PbAs2O6 (space group P-31m)
functional: DFT-LDA
average volume per atom: 12.3 Å3/atom

CsRbSnI6 (space group F-43m), neutral Rb vacancy, 36-atom cell, from the pure elements
functional: MACE-MPA-0+D3(BJ) (machine-learned potential)
ΔEf: 3.62 eV

W₂MoN₃ (space group No. 8), (010) surface plane, t_film = 4.3 Å
functional: DFT (PBE)
avg. NN distance rNN: 2.092 Å
film thickness t from the outermost nuclear positions: 2.724 Å
shortest interatomic contact: 2.052 Å

tellurium (Te) (space group No. 221)
functional: DFT (r2SCAN)
DOS near EF (about ±0.2 eV): 0.513 states/eV per atom
⟨vF⟩: 16.72 10⁵ m/s

beta-silicon nitride (space group No. 176), (0001) surface plane, t_film = 5.8 Å
functional: RPBE
remark: doubtful: it includes the strain energy of another functional's geometry
E_surf: 2.54 J m⁻²
measured: Si3N4 (phase not stated): mean surface energy 1.8 J/m² (clean powder)

periclase (magnesia)
functional: PBE+D3
average high-frequency dielectric constant: 3.231
long-wavelength refractive index n∞ averaged over polarisation directions: 1.798
Δn (ne − no): 0.000
measured: electronic permittivity 2.945, refractive index 1.74 (periclase, visible light)

ordered Sn₀.₅GeSi₁.₅N₄ (space group No. 6), neutral Ge-site vacancy (V_Ge) (site 2 of 2), periodic cell with 28 atoms
functional: DFT (PBE)
remark: doubtful: the moment doesn't fit the electron count, so bands are partly filled on this k-mesh
total spin moment per cell: 2.537 Bohr magnetons
largest local magnetic moment (spin contribution): 0.550 Bohr magnetons

ordered GaP₀.₅As₀.₅ (space group No. 160)
functional: DFT-LDA
lattice constant a: 3.887 Å
cell parameter along the c axis: 38.08 Å

orthorhombic palladium monosilicide, (100) surface plane, t_film = 8.3 Å
functional: WC
E_vac − EF: 4.82 eV

AgAl₅ (space group No. 10), (001) surface plane, t_film = 13.9 Å
functional: DFT-LDA
avg. NN distance rNN: 2.782 Å
film thickness t from the outermost nuclear positions: 11.53 Å
shortest interatomic contact: 2.757 Å

β-vanadia, nanosheet, number of layers: 1
functional: PBE+D3(BJ)
remark: doubtful
harmonic average of the effective mass of holes over crystal directions: 4.039 m_0

Al3As2Sb (space group Imm2), (010) surface, 18.6 Å film
functional: revTPSS
remark: doubtful: it includes the strain energy of another functional's geometry
E_surf: 0.75 J m⁻²

LaPd₂As₂ (space group No. 139), (100) surface plane, t_film = 10.6 Å
functional: RPBE
DOS near EF (about ±0.2 eV): 0.385 states/eV per atom

CoCuSn₂ (space group No. 164), (112̄0) surface plane, t_film = 6.0 Å
functional: DFT (PBEsol)
E_vac − EF: 4.44 eV

BiSb3STe5 (space group R3m), As substituting for Te (site 1 of 5), 1 in 20
functional: PBE+D3(BJ)
substitution energy: 0.66 eV

CoCu (space group No. 166), (112̄0) surface plane, t_film = 7.4 Å
functional: DFT (PBEsol)
DOS near EF (about ±0.2 eV): 1.064 states/eV per atom
spin polarisation in the vicinity of the Fermi level: -67.64 %
largest local magnetic moment (spin contribution): 1.774 Bohr magnetons

MgCdSe2 (space group I-42d), (110) surface, 17.0 Å film
functional: PBE+D3
calculated lowest direct bandgap: 1.866 eV

Cs3BrI2 (space group Cmmm)
functional: DFT (PBE)
remark: doubtful: it includes the strain energy of another functional's geometry
E_form: -1.68 eV atom⁻¹

FeCoSi₄ (space group No. 166)
functional: SevenNet-l3i5 (machine-learned potential)
G_VRH: 18.15 GPa
E_VRH: 52.62 GPa
elastic stiffness coefficient c11: 203.9 GPa
elastic stiffness coefficient c12: 162.6 GPa
elastic stiffness coefficient c13: 153.1 GPa
elastic stiffness coefficient c33: 227.3 GPa

titanium arsenide (TiAs) (space group No. 194), (112̄0) surface plane, t_film = 3.6 Å
functional: DFT (r2SCAN)
DOS near EF (about ±0.4 eV): 0.608 states/eV per atom

Ba₃Al₂Si₂ (space group No. 71)
functional: DFT (PBEsol)
lattice constant a: 4.264 Å
length of lattice vector b: 5.026 Å
cell parameter along the c axis: 19.87 Å
calculated density: 4.072 g/cm3
avg. NN distance rNN: 2.938 Å
shortest interatomic contact: 2.529 Å
measured: a = 4.204, b = 5.081, c = 19.57 Å (diffraction, on the paper's own axes)

In2AlAs3 (space group Imm2), (100) surface, 6.3 Å film
functional: PBE+D3(BJ)
ionization potential (IP): 5.03 eV

KBiO3 (space group R-3c)
functional: DFT (PBE)
lattice constant a: 6.048 Å
cell parameter along the c axis: 14.55 Å
calculated density: 6.401 g/cm3
avg. NN distance rNN: 2.260 Å
shortest interatomic contact: 2.150 Å

ordered In₀.₈Al₀.₂P₀.₆As₀.₄ (space group No. 8), (010) surface plane, t_film = 4.2 Å
functional: HSE06@PBE
ionization potential (IP): 5.78 eV

PbCdTe₂ (space group No. 166)
functional: DFT (PBEsol)
E_form: -0.30 eV atom⁻¹

MnFe₅ (space group No. 10)
functional: MEAM (force field)
average volume per atom: 11.8 Å3/atom

PtPdGe₂ (space group No. 31), (100) surface plane, t_film = 5.5 Å
functional: DFT (PBE)
avg. NN distance rNN: 2.489 Å
film thickness t from the outermost nuclear positions: 3.619 Å
shortest interatomic contact: 2.473 Å

α-AgF2 (space group Pbca)
functional: DFT-LDA
DOS near EF (about ±0.4 eV): 0.552 states/eV per atom

Ta₃Ge₂Si₄ (space group No. 21), (001) surface plane, t_film = 19.9 Å
functional: DFT-LDA
DOS near EF (about ±0.2 eV): 0.533 states/eV per atom

stishovite (silicon dioxide) (space group No. 136)
functional: DFT (r2SCAN)
average volume per atom: 7.8 Å3/atom
measured: volume 7.75 Å³/atom (diffraction)

HfSbCl (space group P3m1), sheet, 1 layer
functional: PBE+D3(BJ)
DOS near EF (about ±0.2 eV): 0.540 states/eV per atom

zinc-blende GaN (space group F-43m), (110) surface, 4.8 Å film
functional: DFT (PBE)
ionization potential (IP): 5.56 eV
measured: GaN (P63mc): ionisation energy 7.5 eV (p-type; sum of electron affinity and band gap)